compound; symmetry; case; functional; remark; magnetic moment [μB/atom]; experiment
NpPd3; P63/mmc; -; LDA; -; 0.83; -
Hf4ZrCo5; P4/mmm; (110) surface, 8.8 Å film; HISS; -; 0.44; -
BaCaIr2O8; C2; -; optPBE-vdW; -; 0.17; -
Ir4Ni; C2/m; -; SOGGA; -; 0.02; -
Mn2FeSn; F-43m; -; HSE06; -; 2.69; Mn2FeSn (alloy, P63/mmc): saturation moment per atom 1.045 μB (5 K, neutron powder diffraction)
Mn5Ge(1 0 0) surface; Cmmm; 7.4 Å thick film; optPBE-vdW; doubtful; 0.87; -
MnMoP2; P63/mmc; -; PBEsol; -; 0.35; -
Mn3FeSe4F4; P3m1; -; rev-vdW-DF2; -; 1.20; -
Ni5Ge(1 0 0) surface; Cmmm; 7.1 Å thick film; r2SCAN; -; 0.35; -
InVO4; -; (001) film, about 7 Å thick, with S for the outermost O; mTASK; -; 0.11; -
hexagonal close-packed nickel(10-11) surface; -; 7.5 Å thick film; TASK; -; 0.76; -
Sr2CuP2O8(0 0 1) surface; C2/m; 12.6 Å thick film; HSE06; not the ground state; 0.08; -
Y2NiF8; C2/m; (110) surface, 11.0 Å film; PBEsol+U; -; 0.18; -
KEuPdO3; C2/m; (100) surface, 18.9 Å film; PBEsol; -; 1.00; -
elemental erbium; P63/mmc; -; r2SCAN; -; 3.50; saturation moment per atom 9.1 μB (low-temperature saturation magnetization)
PbMn2Br6; C2/m; -; HISS; -; 1.11; -
GdCu2In; -; film, in (110) orientation,, ~9 Å thick, outermost Gd replaced by Lu; HSE06; -; 0.93; -
NiAu(0 0 1) surface; P4/nmm; 13.9 Å thick film; r2SCAN; -; 0.35; -
MnFe8(1 1 0) surface; I4/mmm; 5.9 Å thick film; PBEsol; -; 2.13; -
Fe5Si(0 1 0) surface; Cmmm; 17.7 Å thick film; HSE06; -; 2.20; -
MnAu4Ag; P4/mmm; (101) surface, 9.4 Å film; r2SCAN+rVV10; not the ground state; 0.75; -
Pd13Ni2; P-1; (100) surface, 9.3 Å film; HISS; -; 0.51; -
L12 Pd3Fe; -; -; HSE06; -; 1.14; saturation moment per atom 1.06 μB (Cu3Au type, 300 K)
Sr3Rh4Zn2; -; (001) film, about 8 Å thick (on the ordered crystal's own axes), with Ir for the outermost Rh; MS0; -; 0.20; -